Calculated properties

Calculations on NbZr$_{2}$TiN$_{4}$ (space group Pmm2) with DFT-PBEsol yield a volume per atom of 11 A^3/atom. Calculations on BaSb$_{2}$O$_{6}$ (space group P4/mmm) (+1% biaxial strain parallel to (001)) with vdW-DF-C09 yield a volume per atom of 15 A^3/atom. When unstrained BaSb2O6 (P-31m) is measured, the volume is 15.59 Å³/atom (294 K, diffraction). Calculations on WMo$_{3}$SSe$_{7}$ (space group P3m1) (under 1.5 GPa) with rVV10 yield a volume per atom of 20 A^3/atom. Calculations on KInMoWO$_{8}$ (space group P3m1) with rMS-RPBEl yield a volume per atom of 20 A^3/atom. With r²SCAN-L, we obtain for GaAl3N4 (space group P-43m) (-1.5% biaxial strain in the (111) plane) a volume per atom of 10 A^3/atom. With r²SCAN+D3(BJ), we obtain for Sr$_{3}$Sc$_{2}$O$_{5}$S (space group P4/mmm) (+2.25% biaxial strain parallel to (001)) a volume per atom of 16 A^3/atom. Calculations on LaK$_{2}$RbBr$_{6}$ (space group R3) (-1% biaxial strain in the (0001) plane) with DFT (LDA) yield a volume per atom of 37 A^3/atom. Calculations on SrZrF$_{6}$ (space group Fm$\bar{3}$m) with hybrid DFT (HSE06) yield a volume per atom of 22 A^3/atom. Calculations on HfRuNiSi2 (space group I-4m2) with HSE12 yield a volume per atom of 14 A^3/atom. With GFN1-xTB (tight binding), we obtain for graphite (C) (space group P6$_{3}$/mmc) a volume per atom of 9 A^3/atom. When it is measured, the volume is 8.82 Å³/atom (diffraction). With AM05, we obtain for LiCa2AlO4 (space group I-42m) a volume per atom of 14 A^3/atom. Calculations on MoFe$_{3}$Si$_{2}$ (space group P4/mmm) (+1.6% [001] uniaxial strain) with DFT-PBEsol yield a volume per atom of 11 A^3/atom. Calculations on Ba$_{5}$Mg (space group P$\bar{6}$2m) with DFT (r2SCAN) yield a volume per atom of 55 A^3/atom. Calculations on MgGa4As4Se (space group R3m) with PET-OMAD-S+D3(BJ) (machine-learned potential) yield a volume per atom of 23 A^3/atom. With MS2, we obtain for LiRhGa2 (space group Fm-3m) a volume per atom of 14 A^3/atom. In the lab, it shows a volume of 13.55 Å³/atom (diffraction). With SevenNet-0 (machine-learned potential), we obtain for Sc$_{2}$RuPd (space group P4/mmm) a volume per atom of 17 A^3/atom. With DFT (r2SCAN), we obtain for SrMgF$_{4}$ (space group I4$_{1}$/a) a volume per atom of 14 A^3/atom. In experiments on SrMgF4 (P21), the volume is 13.31 Å³/atom (298 K, diffraction). With vdW-DF3-opt2, we obtain for Ca$_{3}$Ga$_{2}$As$_{4}$ (space group C2/c) a volume per atom of 24 A^3/atom. With hybrid DFT (HSE06), we obtain for Y2CSe (space group P63/mmc) a volume per atom of 20 A^3/atom. Calculations on NiZnF$_{4}$ (space group I$\bar{4}$) with DFT-PBEsol yield a volume per atom of 17 A^3/atom. With hybrid DFT (HSE06), we obtain for C$_{3}$Si$_{2}$ (space group Imm2) a volume per atom of 9 A^3/atom. Calculations on IrCu3Ag2 (space group P-3m1) with OFR2 yield a volume per atom of 14 A^3/atom. Calculations on Bi$_{3}$SbS$_{3}$Te$_{3}$ (space group Pm) with DFT (LDA) yield a volume per atom of 28 A^3/atom. With DFT (r2SCAN), we obtain for ScB$_{3}$N$_{4}$ (space group P$\bar{4}$m2) a volume per atom of 8 A^3/atom. Calculations on Al4As3Sb (space group Pmm2) (-0.5% biaxial strain in the (001) plane) with MS1 yield a volume per atom of 25 A^3/atom. With hybrid DFT (HSE06), we obtain for LiHSe (space group Cc) a volume per atom of 18 A^3/atom. Calculations on Ca$_{3}$Sn$_{2}$PbTe$_{6}$ (space group C2/m) with PET-OMat-S (machine-learned potential) yield a volume per atom of 33 A^3/atom. With hybrid DFT (HSE06), we obtain for RbHgScF$_{6}$ (space group P312) a volume per atom of 20 A^3/atom. Calculations on ZnGeAs$_{2}$ (space group Pna2$_{1}$) with DFT (r2SCAN) yield a volume per atom of 23 A^3/atom. In experiments on ZnGeAs2 (I-42d), the volume is 22.40 Å³/atom (diffraction). With DFT (r2SCAN), we obtain for Te2SeSO8 (space group Cm) (+2% biaxial strain in the (010) plane) a volume per atom of 16 A^3/atom. Calculations on Sr$_{2}$AlNbO$_{6}$ (space group I4/m) (+1.2% [110] uniaxial strain) with DFT-PBEsol yield a volume per atom of 12 A^3/atom. Calculations on Pb2Ge2STe3 (space group R3m) (+2.4% biaxial strain in the (0001) plane) with hybrid DFT (HSE06) yield a volume per atom of 30 A^3/atom.